DFT results

SbTeBr (space group Pnma) / DD-r2SCANH with spin-orbit coupling / calculated electronic band gap 1.37 eV
titanium niobium cadmium boride Ti₂NbCdB₄ (space group No. 156) / r²SCAN / formation energy per atom -0.77 eV/atom
Zn₂SiAs₂Se (space group No. 119) / r²SCAN / volume per atom 21.9 Å^3/atom
Ti₂CH₂ (space group No. 156) / optB86b-vdW / net magnetization 0.00 Bohr magnetons per atom
Ti3O5 (space group C2/m) / r²SCAN / volume per atom 11.6 Å^3/atom; vs experiment: volume = 10.93 Å³/atom (diffraction)
UVB₂O₆ (space group No. 148), temperature: 300, grain: 50 / Boltzmann equation in PET-OMat, on a structure that the potential relaxed and DFT didn't / mean phonon thermal conductivity κph at room temperature from the Peierls-Boltzmann equation with a learned interatomic potential 8.80 W/(m K) / largest principal value of the lattice thermal conductivity tensor at room temperature (machine learning interatomic potential, phonon BTE) 8.91 W/(m K) / smallest principal value of the MLIP-based BTE lattice thermal conductivity tensor at room temperature 8.59 W/(m K) / κL anisotropy (max/min) at room temperature from the phonon BTE with an ML potential 1.04 / directionally averaged lattice thermal conductivity κL of the isotopically pure crystal at room temperature from the phonon BTE with an ML potential 8.86 W/(m K) / mean frequency-normalised phonon linewidth at room temperature from MLIP-based Boltzmann transport 1.86 %
Hf₂Co₁₁ intermetallic (space group No. 166) / a learned potential, on a structure that the potential relaxed and DFT didn't / equilibrium volume V0 from ML force field relaxation only (no DFT relaxation) 12.55 Å^3/atom / MLFF formation energy E_form of the MLFF-optimised structure without DFT re-optimisation -0.042 eV/atom / machine-learned force field energy above the hull of competing phases (MLFF-optimised geometry, not optimised by DFT) 137 meV per atom
Fe₇Co intermetallic (space group No. 229) / r²SCAN / width of the spectral range with hyperbolic behavior 0.00 eV / C* 1 / lightness L* 77 / CIELAB a* 1 / b* 0.0 / lowest principal plasma energy 6.21 eV
Bi(CO3)F (space group Amm2) / HSE / calculated electronic band gap 5.58 eV
calcium tin oxide Ca₂SnO₄ (space group No. 26), (021) surface plane / r²SCAN / surface energy σ 1.44 J m⁻²
ordered Ge₀.₃₁₂₅Si₀.₆₈₇₅ (space group No. 1) / r²SCAN / formation energy per atom 0.01 eV/atom
gold silicide Au₅Si₃ (space group No. 12) / r²SCAN / RMS Fermi velocity vF,rms 5.93 10⁵ m/s / Drude plasma frequency for E ∥ a 4.18 eV / plasma frequency ωp along b 3.40 eV / Drude plasma frequency for E ∥ c 2.92 eV
gadolinium niobium oxide GdNbO₃ (space group No. 29), (120) surface plane / r²SCAN / ionization potential 2.90 eV
Ac₂Ge₂O₇ (space group No. 14), temperature: 300 / Boltzmann equation in r2SCAN / avg. lattice thermal conductivity (LTC) at room temperature with the r2SCAN meta-GGA 1.06 W/(m K) / lattice thermal conductivity along the least conductive direction at room temperature (BTE, r2SCAN) 0.95 W/(m K) / κL,max/κL,min at room temperature (r2SCAN, BTE) 1.27 / mean phonon Γ/ω at room temperature (r2SCAN BTE) 3.63 % / off-diagonal share of the lattice thermal conductivity at room temperature from r2SCAN Boltzmann transport 33.26 %
iridium gallium sulfide Ir₃Ga₂S₂ (space group No. 166) / Meep, on r2SCAN+rVV10 / dense-line contrast of the mask 95.0 % / mask's best-focus shift between two pitches 6.8 nm
Be₂Al intermetallic (space group No. 194) / isotropic Eliashberg theory in r2SCAN / r2SCAN-based critical temperature within the isotropic Migdal–Eliashberg formalism 6.9 K